Calculated properties

crystal & symmetry & system & observed & functional & result \\
\hline
Ge7C & P3m1, #156 & Ga(Ge) center (site 5 of 7), Ga doping level: 14.3% & - & PBEsol & length of lattice vector a 3.762 Å; unit cell dimension c 13.03 Å; average of the 4 shortest interatomic distances from the doping site 2.439 Å; volumetric strain based on volume per atom -0.867 % \\
TiSi & - & (100) film, thickness t ≈ 7 Å & - & PBEsol & length of lattice vector a 3.784 Å; b 4.131 Å; average distance from each atom to its closest neighbor 2.619 Å; out-of-plane distance between the outermost atoms 5.487 Å \\
Pt3TeSSe4 & Cm, #8 & Br(Se) center (site 1 of 4), 1/12 substitution & - & r2SCAN+D3(BJ) & length of lattice vector a 12.35 Å; b 3.757 Å; unit cell dimension c 8.494 Å; average of the 3 shortest interatomic distances from the doping site 2.705 Å; volumetric strain based on volume per atom 0.938 % \\
AlNO4 & I-4, #82 & - & - & PBE & length of lattice vector a 4.576 Å; unit cell dimension c 6.502 Å; density 2.561 g cm⁻³; average distance from each atom to its closest neighbor 1.451 Å; shortest interatomic contact 1.383 Å \\
LaYAl2O6 & Imm2, #44 & Si(Al) center, 1/8 substitution & - & PBE & length of lattice vector a 5.357 Å; b 7.457 Å; unit cell dimension c 5.367 Å; average of the 6 shortest interatomic distances from the doping site 1.823 Å; volumetric strain based on volume per atom -0.892 % \\
SiC & Cmc21, #36 & N(C) center (site 1 of 2), 25% N doping, -1% biaxial strain in the (10-10) plane & - & PBEsol & length of lattice vector a 3.053 Å; b 5.336 Å; unit cell dimension c 9.993 Å; average of the 4 shortest interatomic distances from the doping site 1.890 Å; volumetric strain based on volume per atom -0.481 % \\
TiCu6Ga & P4/mmm, #123 & - & - & PBE & length of lattice vector a 3.851 Å; unit cell dimension c 6.957 Å \\
cubic perovskite KCuF3 & - & - & - & PBEsol & length of lattice vector a 3.994 Å \\
rucklidgeite (PbBi2Te4) & - & - & a = 4.436, c = 41.636 Å (X-ray diffraction), density 7.92 g/cm³ (trigonal) & rev-vdW-DF2 & length of lattice vector a 4.471 Å; unit cell dimension c 42.17 Å; density 7.750 g cm⁻³; average distance from each atom to its closest neighbor 3.154 Å; mean spacing of neighbouring layers 14.06 Å \\
Nb3NiZn & I4mm, #107 & - & - & PBE & length of lattice vector a 3.292 Å; unit cell dimension c 14.74 Å; density 8.373 g cm⁻³; average distance from each atom to its closest neighbor 2.720 Å; shortest interatomic contact 2.657 Å \\
In3Al3PAs5 & P3m1, #156 & Zn(Al) center (site 2 of 3), 1/9 substitution & - & PBE & length of lattice vector a 4.156 Å; unit cell dimension c 20.71 Å; average of the 4 shortest interatomic distances from the doping site 2.508 Å; volumetric strain based on volume per atom -0.266 % \\
Ru5Ir & P-6m2 & Ag substituting for Ru (site 2 of 3), 2.22% Ag & - & PBEsol & length of lattice vector a 2.700 Å; unit cell dimension c 12.82 Å; average of the 12 shortest interatomic distances from the doping site 2.716 Å; volumetric strain based on volume per atom 0.366 % \\
ordered In0.25Ga0.75P & R3m, #160 & As(P) center (site 1 of 4), 1/16 substitution & - & PBEsol & length of lattice vector a 3.928 Å; unit cell dimension c 38.65 Å; average of the 4 shortest interatomic distances from the doping site 2.501 Å; volumetric strain based on volume per atom 0.695 % \\
TiSiC2 & P63mc, #186 & Nb(Ti) center, 1/8 substitution & - & PBEsol & length of lattice vector a 3.217 Å; unit cell dimension c 10.39 Å; average of the 4 shortest interatomic distances from the doping site 2.029 Å; volumetric strain based on volume per atom 0.778 % \\
CdZnTiSe4 & I-4 & Hg substituting for Cd, under -3% of biaxial strain in the (001) plane, 1 in 5 & - & PBEsol & length of lattice vector a 5.401 Å; unit cell dimension c 11.80 Å; average of the 4 shortest interatomic distances from the doping site 2.641 Å; volumetric strain based on volume per atom -0.069 % \\
Al4C3 & C2/m & Zn substituting for Al (site 1 of 2), under +1.2% of biaxial strain in the (11-20) plane, 1 in 16 & - & PBE & length of lattice vector a 5.879 Å; b 3.344 Å; unit cell dimension c 8.698 Å; average of the 4 shortest interatomic distances from the doping site 2.104 Å; volumetric strain based on volume per atom 0.027 % \\
Ca3PCl3 & Pm-3m & - & a = 5.683 Å (diffraction) & PBE & length of lattice vector a 5.713 Å \\
HfTiS2Se2 & Pm & - & - & PBE+D3(BJ) & length of lattice vector a 5.845 Å; b 3.547 Å; unit cell dimension c 6.142 Å; density 5.848 g cm⁻³; average distance from each atom to its closest neighbor 2.491 Å; conventional unit cell angle β 90.68 ° \\
ordered Hf0.5Ti0.5Si & Pmn21, #31 & - & - & r²SCAN & length of lattice vector a 3.700 Å; b 6.686 Å; unit cell dimension c 5.124 Å \\
NaNbO2 & P63/mmc & - & a = 2.955, c = 11.647 Å (diffraction) & PBE & length of lattice vector a 2.978 Å; unit cell dimension c 11.68 Å; density 5.473 g cm⁻³; average distance from each atom to its closest neighbor 2.210 Å; shortest interatomic contact 2.160 Å \\
HfSnS3Se & Cm, #8 & - & - & PBE+D3(BJ) & length of lattice vector a 13.21 Å; b 3.667 Å; unit cell dimension c 6.447 Å; density 5.663 g cm⁻³; average distance from each atom to its closest neighbor 2.574 Å; conventional unit cell angle β 117.5 ° \\
coesite (SiO2) & - & P(O) center (site 3 of 5), 1/16 substitution & - & r²SCAN & length of lattice vector a 7.496 Å; b 12.99 Å; unit cell dimension c 7.581 Å; average of the 2 shortest interatomic distances from the doping site 2.167 Å; volumetric strain based on volume per atom 11.06 % \\
ordered TiSi0.875Ge0.125 & C2/m, #12 & - & - & PBEsol & length of lattice vector a 8.305 Å; b 7.242 Å; unit cell dimension c 8.660 Å \\
Hg2AsI & R3m, #160 & - & - & PBE+D3(BJ) & length of lattice vector a 4.525 Å; unit cell dimension c 22.89 Å; density 7.401 g cm⁻³; average distance from each atom to its closest neighbor 2.692 Å; mean spacing of neighbouring layers 7.630 Å \\
ordered SnS1.5Se0.5 & Pmc21, #26 & I(Se) center, 1/4 substitution & - & PBE+D3(BJ) & length of lattice vector a 3.733 Å; b 6.463 Å; unit cell dimension c 12.03 Å; average of the 3 shortest interatomic distances from the doping site 3.020 Å; volumetric strain based on volume per atom 3.179 % \\
ZnSiP2 & P3m1, #156 & - & ZnSiP2 (I-42d): density 3.39 g/cm³ (X-ray) & PBE & length of lattice vector a 3.791 Å; unit cell dimension c 6.288 Å; density 3.298 g cm⁻³; average distance from each atom to its closest neighbor 2.267 Å; shortest interatomic contact 2.193 Å \\
Sn2GeSi5 & R3m & Ga substituting for Si (next to 4 Sn), 20% Ga & - & PBEsol & length of lattice vector a 3.998 Å; unit cell dimension c 41.28 Å; average of the 4 shortest interatomic distances from the doping site 2.623 Å; volumetric strain based on volume per atom 0.486 % \\
CuAl7 & P2/m & Pb substituting for Al (site 2 of 5), 1 in 28 & - & PBEsol & length of lattice vector a 4.907 Å; b 2.874 Å; unit cell dimension c 9.213 Å; average of the 12 shortest interatomic distances from the doping site 2.973 Å; volumetric strain based on volume per atom 3.113 % \\
In4Ga2P3As3 & P3m1, #156 & - & - & PBEsol & length of lattice vector a 4.129 Å; unit cell dimension c 20.29 Å \\
GaAlNP & R3m, #160 & - & - & PBE & length of lattice vector a 3.553 Å; unit cell dimension c 17.50 Å \\
ScRu & R-3m, #166 & - & ScRu (B2, Pm-3m): density 7.4 g/cm³ & PBE & length of lattice vector a 4.546 Å; unit cell dimension c 5.561 Å; density 7.309 g cm⁻³; average distance from each atom to its closest neighbor 2.780 Å; avg. distance from Ru to its 8 NNs 2.783 Å \\
NaScAg2As2 & P-62m, #189 & Hf(Sc) center, 1/6 substitution & - & PBE & length of lattice vector a 6.984 Å; unit cell dimension c 8.613 Å; average of the 15 shortest interatomic distances from the doping site 3.217 Å; volumetric strain based on volume per atom 0.030 % \\